DFT (r2SCAN) gives beta-tellurium(VI) oxide a unit cell dimension a of 4.937 angstrom, a lattice constant c of 13.06 angstrom, a calculated density of 6.348 g/cm³, a mean NN distance of 1.914 angstrom, a minimum distance from Te to its nearest neighbors of 1.914 angstrom and a maximum distance from Te to its first-shell neighbors of 1.914 angstrom. Measurements on it find a = 4.908, c = 13.061 Å (diffraction) and a density of 5.07 g/cm³.
DFT (r2SCAN) gives Nb₄Mo intermetallic (#87) ((001) plane strained biaxially by -0.5%) a unit cell dimension a of 7.309 angstrom, a lattice constant c of 3.259 angstrom, a calculated density of 8.920 g/cm³, a mean NN distance of 2.784 angstrom, a minimum distance from Nb to its nearest neighbors of 2.784 angstrom and a maximum distance from Nb to its first-shell neighbors of 3.326 angstrom.
HSE06+D3 predicts that disilicon hexabromide (#148) (P = 4 GPa) has a unit cell dimension a of 6.182 angstrom, a lattice constant c of 19.84 angstrom, a calculated density of 4.064 g/cm³, a mean NN distance of 2.180 angstrom, a minimum distance from Br to its nearest neighbors of 2.180 angstrom and a maximum distance from Br to its first-shell neighbors of 2.180 angstrom.
DFT (r2SCAN) predicts that Y₂ZnAl intermetallic (#38) has a unit cell dimension a of 4.390 angstrom, a cell parameter along the b axis of 3.851 angstrom, a lattice constant c of 11.44 angstrom, a calculated density of 4.638 g/cm³ and a mean NN distance of 2.879 angstrom.
DFT (r2SCAN) predicts that Al4PAs2Sb (I-42m) has a unit cell dimension a of 5.755 angstrom, a lattice constant c of 11.46 angstrom, a calculated density of 3.590 g/cm³ and a mean NN distance of 2.439 angstrom.
DFT (r2SCAN) gives NaAgF₂ (sodium silver fluoride) (#11) (uniaxial strain ε = +2% along [100]) a unit cell dimension a of 4.775 angstrom, a cell parameter along the b axis of 3.248 angstrom, a lattice constant c of 6.941 angstrom, a calculated density of 5.229 g/cm³, a mean NN distance of 2.292 angstrom and a minimum distance from Ag to its nearest neighbors of 2.383 angstrom.
hybrid DFT (HSE06) gives CsKPH (#156) a unit cell dimension a of 5.533 angstrom, a calculated density of 2.566 g/cm³ and a mean NN distance of 2.431 angstrom.
DFT (r2SCAN) gives MgRh₃B (magnesium rhodium boride) (#38) a unit cell dimension a of 2.889 angstrom, a cell parameter along the b axis of 5.602 angstrom, a lattice constant c of 8.165 angstrom, a calculated density of 8.642 g/cm³ and a mean NN distance of 2.091 angstrom.
DFT (r2SCAN) gives MnPt₂ intermetallic (#71) (remark: not the ground state) a unit cell dimension a of 2.790 angstrom, a cell parameter along the b axis of 3.743 angstrom, a lattice constant c of 8.660 angstrom, a calculated density of 16.34 g/cm³ and a mean NN distance of 2.719 angstrom.
DFT (r2SCAN) predicts that Sr₂CaO₃ (strontium calcium oxide) (#164) ((0001) plane strained biaxially by -0.5%) has a unit cell dimension a of 3.551 angstrom, a lattice constant c of 8.791 angstrom, a calculated density of 4.553 g/cm³, a mean NN distance of 2.505 angstrom, a minimum distance from Ca to its nearest neighbors of 2.458 angstrom and a maximum distance from Ca to its first-shell neighbors of 2.458 angstrom.
DFT (r2SCAN) gives Mg₂AuZn₃ intermetallic (#166) a unit cell dimension a of 5.126 angstrom, a lattice constant c of 13.08 angstrom, a calculated density of 7.394 g/cm³ and a mean NN distance of 2.723 angstrom.
DFT-PBEsol predicts that IrB (P4/nmm) has a unit cell dimension a of 2.845 angstrom, a lattice constant c of 5.206 angstrom, a calculated density of 16.01 g/cm³, a mean NN distance of 2.068 angstrom and a shortest Ir–X distance (X any atom) of 2.125 angstrom.